Simulation summary

DFT-r2SCAN run on KCuSe (space group P6₃/mmc) finished: electronic permittivity = 6.44
a learned potential, at 300 K with vibrations, on a structure that the potential relaxed and DFT didn't run on Hf2Zr3Rh3N (space group P63/mcm) finished: volume at 300 K with vibrations by a learned potential = 16.90 Å³ per atom
DFT-HSE06 run on PbClF (lead chlorofluoride) (space group Pnma) finished: calculated band gap = 4.79 eV [measured: PbClF (P4/nmm): band gap = 5.2 eV (single crystal, reflection spectroscopy)]
rev-vdW-DF2 run on TiClF₃ (space group I4mm) finished: density = 2.64 g/cm³, energy above competing phases = 59 meV/atom
DFT-r2SCAN run on LuAlF₆ (space group P312) finished: volume = 12.5 Å³ per atom
PBEsol with the coupling to phonons run on SrPdSi (space group P2₁3) finished: Sommerfeld coefficient γ = 1.72 mJ/(mol K²)
HSE06, of the electrons alone, at long wavelengths run on Ruddlesden-Popper Sr₂HfO₄ (space group I4/mmm) finished: birefringence = 0.021, refractive index = 1.903
DFT-HSE06 run on Sr3(BO3)2 (space group R-3c) finished: calculated band gap = 6.29 eV
r2SCAN, of the electrons alone, at long wavelengths run on SrTa₄O₁₁ (space group P6₃22) finished: refractive index = 2.185, birefringence = 0.062
r2SCAN+rVV10 run on KMgP (space group P6₃/mmc) finished: calculated least direct gap = 1.61 eV
a learned potential, on a structure that the potential relaxed and DFT didn't run on CaB₂ (calcium diboride) (space group P6/mmm) finished: volume by a learned potential, on a structure that it relaxed and DFT didn't = 12.14 Å³ per atom, formation energy by a learned potential, on a structure that it relaxed and DFT didn't = -0.150 eV per atom, energy above rivals by a learned potential, on a structure that it relaxed and DFT didn't = 195 meV per atom
DFT-PBEsol run on Na₂PdH₅ (space group P4/mmm) finished: formation energy = -0.26 eV per atom
r2SCAN, for the best-conducting or the mean polarisation run on C15 CaAl₂ (space group Fd3̄m) (remark: above a zero of ε1 at 2.29 eV that is too damped to count) finished: energy of the lowest plasmon for the best-conducting or the mean polarisation = 13.26 eV
r2SCAN+rVV10 run on KNaH₂ (space group Fd3̄m) finished: volume = 17.7 Å³ per atom
DFT-r2SCAN run on Rb2K2BeAs2 (space group R-3m) finished: formation energy = -0.55 eV per atom
DFT-r2SCAN run on Mg₂Ga₂O₅ (space group P2₁) finished: mean electron effective mass = 0.37 electron masses
DFT-r2SCAN run on Li₂BaSi (space group Pmmn) finished: density = 3.01 g/cm³, energy above competing phases = -24 meV/atom, cohesive energy = 2.80 eV/atom, states at Fermi level = 0.08 per eV per atom [measured: density = 2.95 g/cm³ (experimental)]
r2SCAN+rVV10 run on GaB₂F₇ (space group C2) finished: formation energy = -2.78 eV per atom
r2SCAN+rVV10 run on LiCaP (space group P6₃/mmc) (remark: without LO-TO splitting) finished: highest zone-center phonon frequency = 470 cm⁻¹
r2SCAN+rVV10 run on Lu₂Ir₂Ga (space group Immm) finished: net magnetic moment = 0.00 μB per atom
r2SCAN+rVV10 run on Cd₂ZnBr₆ (space group Cm) finished: volume = 28.3 Å³ per atom
DFT-r2SCAN run on LaB₃N₄ (space group P6̄2c) finished: formation energy = -1.35 eV per atom
DFT-r2SCAN run on Sr₂MgWO₆ (strontium magnesium tungstate) (space group I4/m) finished: formation energy = -3.02 eV per atom
DFT-PBEsol run on B2 LaCd finished: net magnetic moment = 0.00 μB per atom
r2SCAN+rVV10 run on Pt₂In₃Ga (space group P4₂/mcm) finished: density = 10.86 g/cm³, energy above competing phases = 23 meV/atom, cohesive energy = 4.44 eV/atom, states at Fermi level = 0.37 per eV per atom
DFT-r2SCAN run on Sr3Mg (space group Pm-3m) finished: volume = 45.8 Å³ per atom
DFT-r2SCAN run on RbFeH₃ (space group P6₃/mmc) finished: formation energy = -0.10 eV per atom
r2SCAN+rVV10 run on ScSe (scandium monoselenide) (space group P6₃/mmc) finished: net magnetic moment = 0.00 μB per atom
DFT-HSE06 run on Tl₂HgSnSe₄ (space group I4̄2m) finished: calculated band gap = 1.14 eV [measured: band gap = 1.26 eV]
DFT-r2SCAN run on CsPt₄P₂ (space group Cmmm) finished: volume = 20.8 Å³ per atom
DFT-r2SCAN run on Cd2Pb (space group Fm-3m) finished: formation energy = 0.12 eV per atom
DFT-r2SCAN run on L12 TaRh₃ finished: resistivity at 300 K of a square wire 8 nm wide in r2SCAN = 20.5 μΩ cm